Calculated properties

DFT-PBE gives a 2D slab of niobium diselenide (uniaxial strain of +1% parallel to the shortest primitive vector) a density of states within about 0.2 eV of the Fermi energy of 0.914 states/eV per atom, a strain-induced change in total energy of 0.694 meV/atom and a uniaxial stress (tension positive) of 0.730 N/m.
PET-OMat-S (machine-learned potential) gives BaCaMg4P4 [P2/m, #10] a lowest Γ-point phonon frequency excluding acoustic modes (imaginary reported as negative) of 92.78 1/cm.
GW (G0W0 from LDA) predicts that RbAu3O2 [P-3m1, #164] (remark: doubtful: the step to a band edge, which was taken from another method's bands, may not hold here) has a theoretical band gap of 3.10 eV.
SevenNet-0 (machine-learned potential) predicts that In6N5P [Cm, #8] has a V/N of 17.6 A^3/atom.
PET-MAD-S 1.6+D3(BJ) (machine-learned potential) predicts that wurtzite CdS [P63mc] has a V/N of 25.0 A^3/atom. In experiments on it, the volume is 25.12 Å³/atom (diffraction).
DFT-PBEsol gives ScPb2TaO6 [Amm2] a transverse acoustic velocity v_T in polycrystalline form of 2.439 km/s and a Debye temperature from elastic constants of 339.8 K.
DFT-r2SCAN gives ScCu2AlO4 [P-3m1, #164] an E_form of -2.37 eV per atom.
DFT-PBE predicts that TiVO4 [Pmn21, #31] has an E_form of -2.68 eV per atom.
DFT-PBEsol predicts that BaCuGaP2 [I-4m2, #119] (under uniaxial strain of -0.5% in the [100] direction) has a V/N of 19.6 A^3/atom.
PET-OMAD-S (machine-learned potential) predicts that HfMoN2 [P-6m2, #187] has a bulk modulus B of 285 GPa.
DFT-r2SCAN predicts that Mn2VMoO8 [C2/m] has a max. atomic spin moment m_s of 4.240 μ_B.
MACE-MPA-0 (machine-learned potential) predicts that Ga2AlP3 [I-4m2, #119] has a bulk modulus B of 85 GPa.
DFT-PBE predicts that ZnS [P63mc] (+2% biaxial strain in the (0001) plane) has a hole effective mass m_h* harmonically averaged over directions of 0.398 mₑ. Measurements on unstrained ZnS (phase not stated) find a hole mass of 0.58 m_e.
DFT-r2SCAN predicts that PbGe2SiO8 [P3m1, #156] has an average electron effective mass of 0.47 mₑ.
PET-MAD-S 1.6 (machine-learned potential) gives PbCd2S2Se [P3m1] a V/N of 29.6 A^3/atom.
DFT-PBE gives GaYN2 [P3m1, #156] (remark: without LO-TO splitting) a maximum zone-center phonon frequency (no LO-TO splitting) of 606 1/cm.